First-principles data

hexagonal Ti5Ta (No. 189), uniaxial strain ∥ [0001]: -2.4% by hybrid DFT (HSE06) → calculated band-gap energy 0.0 eV
orthorhombic AgC2N3 (No. 62), +3% (001) biaxial strain, out-of-plane dimension fixed by Hartree-Fock → calculated band-gap energy 12.2 eV
monoclinic C4H5ClN2O4 (No. 14), under 4.5 GPa pressure by HSE06+D3 → calculated band-gap energy 4.8 eV
rhombohedral TaTiCo3Cu (No. 160) by MS-B86bl → calculated band-gap energy 0.0 eV
NiCuSn (Imma), at 4.5 GPa by HSE03 → calculated band-gap energy 0.0 eV
cubic Ag2IrBr6 (No. 225) by HSE12s → calculated band-gap energy 0.0 eV
NaLiMgZrSe4 (P2/m), -0.5% uniaxial strain along [100] by hybrid DFT (HSE06) → calculated band-gap energy 1.3 eV
triclinic Mg3Zn3S5Se (No. 1) by HSEsol → calculated band-gap energy 3.6 eV
GaAl3P4 (Pmm2), -0.75% biaxial strain in the (100) plane by hybrid DFT (HSE06) → calculated band-gap energy 2.2 eV
orthorhombic La4NbZrO10 (No. 38) by DFT (LDA) → calculated band-gap energy 0.0 eV
rhombohedral SrHfF6 (No. 148) by DFT (PBEsol) → calculated band-gap energy 7.4 eV
alpha-PbO2, uniaxial strain ∥ [100]: -0.8% by hybrid DFT (HSE06) → calculated band-gap energy 0.2 eV [experiment: unstrained PbO2 (β, P42/mnm): optical gap = 1.7 eV]
Rh4NiPdZn6 (I4/mmm) by DFT (LDA) → calculated band-gap energy 0.0 eV
cubic HfCrRuAl (No. 216) by r2SCAN+SOC → calculated band-gap energy 0.2 eV
Cu2CaSiS3Se (Cm) by GW (G₀W₀@r2SCAN) → calculated band-gap energy 2.4 eV
orthorhombic TeO2 (No. 46) by DFT (r2SCAN) → calculated band-gap energy 3.2 eV [experiment: TeO2 (P41212): band gap = 3.58 eV (powder, 295 K, diffuse reflectance)]
trigonal ordered Rb0.5Na0.5PbBi (No. 156) by hybrid DFT (HSE06) → calculated band-gap energy 0.2 eV
Sc2MnZrO6 (R3) by DFT (r2SCAN) → calculated band-gap energy 2.6 eV
beta-cristobalite SiO2 (No. 122), +1.2% equibiaxial strain in (100) by hybrid DFT (HSE06) → calculated band-gap energy 7.4 eV [experiment: unstrained SiO2 (quartz, P3121): band gap = 9.0 eV (approximate)]
triclinic InSeO3F (No. 2), in the ScSeO3F lattice by MN15 → calculated band-gap energy 6.5 eV
monoclinic CrTa4NbB6 (No. 10) by HISS → calculated band-gap energy 0.0 eV
MgTiRh4Zn2 (P4/mmm), P4/mmm order with 33% unlike pairs by hybrid DFT (HSE06) → calculated band-gap energy 0.0 eV
cubic CrIr3 (No. 221) by TPSS → calculated band-gap energy 0.0 eV
tetragonal K2NaLaF6 (No. 124) by RS-DDH → calculated band-gap energy 9.5 eV
rhombohedral ordered Ba0.5Ca1.5Rh3Cu (No. 160), uniaxially strained by -3.6% along [0001], zero transverse strain by hybrid DFT (HSE06) → calculated band-gap energy 0.0 eV
tetragonal Ta5W3 (No. 123), uniaxial strain ∥ [001]: -2.4% by WC → calculated band-gap energy 0.0 eV
monoclinic AgCrP2S6 (No. 13), uniaxial strain ∥ [001]: +1.2% by HSE12s (remark: not the ground state) → calculated band-gap energy 2.3 eV [experiment: unstrained AgCrP2S6 (P2/c): optical gap = 1.32 eV (300 K, absorption onset from transmission and reflection)]
Sn2MnSe3S3 (Cm) by HISS → calculated band-gap energy 0.0 eV
HfRh3B (Pm-3m), on the lattice of LaRh3B by DFT (PBEsol) → calculated band-gap energy 0.0 eV
MnGa2SbO8 (Cmmm), at 10 GPa by r2SCAN+rVV10 → calculated band-gap energy 0.0 eV
monoclinic Pd7Sn3 (No. 12) by hybrid DFT (HSE06) → calculated band-gap energy 0.0 eV
monoclinic C2H12F6N6Ti (No. 12) by sX-LDA → calculated band-gap energy 4.0 eV